Computed values

With DFT-HSE06, we obtain for Sn substituting for In (next to 3 As and 1 P) in In2Ga3PAs4 in Cm (1 in 6) a calculated widest gap near the Fermi level of 0.751 eV and a calculated gap between filled and empty levels of 0.000 eV.
With DFT-r2SCAN, we obtain for substitutional Li on the Mg site (Li_{Mg}) (4-fold site) in tetragonal magnesium boron nitride in P4/mmm, No. 123 (sublattice concentration 1/24) (remark: doubtful) a calculated widest gap near the Fermi level of 0.643 eV.
Calculations on a neutral Ga vacancy (site 2 of 3) in InGa3Al2As6 in Pm (48-atom cell) with DFT-HSE06 yield a calculated widest gap near the Fermi level of 1.273 eV and a calculated gap between filled and empty levels of 0.000 eV.
Calculations on substitutional Cd on the Zn site (Cd_{Zn}) (4-fold site) in ordered inverse spinel zinc orthotitanate (sublattice concentration 1/8) with CAM-B3LYP yield a calculated widest gap near the Fermi level of 7.343 eV and a calculated gap between filled and empty levels of 7.343 eV. As measured, undoped Zn2TiO4 (cubic inverse spinel, Fd-3m) has an optical gap of 3.56 eV (direct Tauc plot, phase assigned within multiphase powder, diffuse reflectance Tauc plot).
With M11, we obtain for monoclinic SbTeBr in C2/m, No. 12 a calculated widest gap near the Fermi level of 4.695 eV and a calculated gap between filled and empty levels of 4.695 eV.
Calculations on trigonal NaCuClI in P3m1, No. 156 with DFT-HSE06 yield a calculated widest gap near the Fermi level of 3.031 eV and a calculated gap between filled and empty levels of 3.031 eV.
Calculations on rhombohedral lithium niobate in R3c, No. 161 with RS-DDH yield a calculated widest gap near the Fermi level of 5.532 eV and a calculated gap between filled and empty levels of 5.532 eV. When it is measured, the band gap is 4.0 eV (approximate value).
Calculations on substitutional N on the S site (N_{S}) (next to 2 Sn and 1 Ti) in rhombohedral TiSn3S8 in R-3m, No. 166 (sublattice concentration 1/16) with DFT-r2SCAN yield a calculated widest gap near the Fermi level of 0.820 eV and a calculated gap between filled and empty levels of 0.000 eV.
With DFT-HSE06, we obtain for substitutional As on the S site (As_{S}) (site 3 of 3) in orthorhombic ordered PbS0.75Se0.25 in Cmmm, No. 65 (sublattice concentration 1/12) a calculated widest gap near the Fermi level of 0.538 eV and a calculated gap between filled and empty levels of 0.000 eV.
With r²SCAN+D3(BJ)-ATM, we obtain for a neutral interstitial Cu atom (Cu_{i}) in monoclinic In3GaTe2Se2 in Pm, No. 6 (32 atoms/cell) a calculated widest gap near the Fermi level of 0.386 eV and a calculated gap between filled and empty levels of 0.000 eV.
With DFT-HSE06, we obtain for substitutional Cl on the O site (Cl_{O}) in tetragonal iron vanadate in I-4m2, No. 119 (sublattice concentration 1/16) a calculated widest gap near the Fermi level of 1.720 eV, a calculated gap between filled and empty levels of 0.866 eV, a net spin moment of the cell of 0.999 μB and a largest spin moment on one atom of 4.104 μB. As measured, undoped FeVO4 (P-1) has an optical gap of 2.1 eV.
Calculations on substitutional P on the Se site (P_{Se}) (5-fold site) in orthorhombic SrLuCuSe3 in Cmcm, No. 63 (sublattice concentration 1/18) with DFT-HSE06 (remark: doubtful: the run may have ended in a false, metastable or unconverged electronic or spin state) yield a calculated widest gap near the Fermi level of 1.780 eV and a calculated gap between filled and empty levels of 0.000 eV.
With vdW-DF-cx, we obtain for Si substituting for Bi (site 2 of 3) in Bi2S3 in P-1 (1 in 12) a calculated widest gap near the Fermi level of 0.877 eV and a calculated gap between filled and empty levels of 0.000 eV. When undoped Bi2S3 (Pnma) is measured, the band gap is 1.3 eV (298 K).
Calculations on γ-magnesium orthosilicate with HISS yield a calculated widest gap near the Fermi level of 8.276 eV and a calculated gap between filled and empty levels of 8.276 eV. In experiments on Mg2SiO4 (forsterite, Pnma), the band gap is 8.7 eV (300 K, normal-incidence specular reflectance).
Calculations on the neutral Te self-interstitial (Te_{i}) in orthorhombic Cd3ZnSe2Te2 in Pmm2, No. 25 (32 atoms/cell) with DFT-HSE06 yield a calculated widest gap near the Fermi level of 1.289 eV and a calculated gap between filled and empty levels of 1.289 eV.
Calculations on As substituting for S (next to 2 Cd and 2 Zn) in CdZn3S4 in P-4m2 (25% As) with DFT-r2SCAN yield a calculated widest gap near the Fermi level of 0.550 eV and a calculated gap between filled and empty levels of 0.000 eV. Experiment gives Cd0.25Zn0.75S (alloy, P63mc) a band gap of 3.2 eV (film, optical absorption).
With TASK, we obtain for trigonal W2SSeTe2 in P3m1, No. 156 a calculated widest gap near the Fermi level of 0.213 eV and a calculated gap between filled and empty levels of 0.213 eV.
Calculations on a neutral interstitial H atom (H_{i}) in orthorhombic ordered In0.2Ga0.8N in Imm2, No. 44 (30 atoms/cell) with r²SCAN+D4 yield a calculated widest gap near the Fermi level of 1.241 eV and a calculated gap between filled and empty levels of 0.000 eV. As measured, In0.2Ga0.8N (alloy, P63mc) has a band gap of 2.4 eV (film, 298 K, n-type, corrected for Fermi energy using interpolated electron mass, resonant Raman scattering).
Calculations on rhombohedral In3GaAl3P7 in R3m, No. 160 with DFT-HSE06 yield a calculated widest gap near the Fermi level of 1.845 eV and a calculated gap between filled and empty levels of 1.845 eV.
With DFT-HSE06, we obtain for a neutral Ca vacancy in CaSc4NiO8 in R3m (56-atom cell) a calculated widest gap near the Fermi level of 1.825 eV, a net spin moment of the cell of 6 μB and a largest spin moment on one atom of 1.727 μB.
With r²SCANh, we obtain for FeB4O7 in Cmcm (remark: doubtful) a calculated widest gap near the Fermi level of 2.626 eV.
Calculations on substitutional Ca on the La site (Ca_{La}) (4-fold site) in orthorhombic La3NbO7 in Cmcm, No. 63 (8.33% Ca-doped) with DFT-r2SCAN yield a calculated widest gap near the Fermi level of 3.276 eV and a calculated gap between filled and empty levels of 0.000 eV. As measured, undoped La3NbO7 (phase not stated) has a band gap of 3.9 eV (powder).
With HSE06+D3(BJ), we obtain for TeS in P212121 a calculated widest gap near the Fermi level of 1.509 eV and a calculated gap between filled and empty levels of 1.509 eV.
With DFT-HSE06, we obtain for substitutional N on the C site (N_{C}) (site 2 of 2) in trigonal RbKPdC2 in P3m1, No. 156 (sublattice concentration 1/12) a calculated widest gap near the Fermi level of 2.081 eV and a calculated gap between filled and empty levels of 0.000 eV.
Calculations on the neutral O vacancy (V_{O}) (next to 1 Na and 3 Zn) in monoclinic KNaZn3O4 in Cm, No. 8 (27 atoms/cell) with DFT (LDA) yield a calculated widest gap near the Fermi level of 1.777 eV and a calculated gap between filled and empty levels of 1.777 eV.
Calculations on V substituting for Cd in chalcopyrite CdGeP2 in I-42d (25% V) with DFT-HSE06 (remark: doubtful) yield a calculated widest gap near the Fermi level of 0.979 eV. In experiments on undoped CdGeP2 (chalcopyrite, I-42d), the band gap is 1.8 eV (298 K).
Calculations on monoclinic NaScAs2O7 in C2, No. 5 with DFT-HSE06 yield a calculated widest gap near the Fermi level of 5.928 eV and a calculated gap between filled and empty levels of 5.928 eV.
Calculations on triclinic Pb3S2Te in P-1, No. 2 with DFT-HSE06 yield a calculated widest gap near the Fermi level of 1.012 eV and a calculated gap between filled and empty levels of 1.012 eV.
With DFT-HSE06, we obtain for Fe substituting for In (site 3 of 6) in In3PAs2 in Pm (4.17% Fe) (remark: doubtful) a calculated widest gap near the Fermi level of 0.926 eV and a calculated gap between filled and empty levels of 0.334 eV. In experiments on undoped In3PAs2 (alloy, F-43m), the band gap is 0.7 eV (0 K, transmission edge and photoluminescence).
Calculations on triclinic Sr2CaIn2As4 in P-1, No. 2 with DD-RSH-CAM+SOC yield a calculated widest gap near the Fermi level of 0.704 eV and a calculated gap between filled and empty levels of 0.704 eV.
Calculations on substitutional Ag on the Zn site (Ag_{Zn}) in hexagonal zinc selenide (sublattice concentration 1/18) with DFT-r2SCAN yield a calculated widest gap near the Fermi level of 1.705 eV and a calculated gap between filled and empty levels of 0.000 eV. As measured, undoped ZnSe (wurtzite, P63mc) has a band gap of 2.8 eV (300 K, direct).
Calculations on trigonal KNiIrCl6 in P312, No. 149 with DFT-HSE06 yield a calculated widest gap near the Fermi level of 3.560 eV, a calculated gap between filled and empty levels of 3.560 eV and a largest spin moment on one atom of 1.663 μB.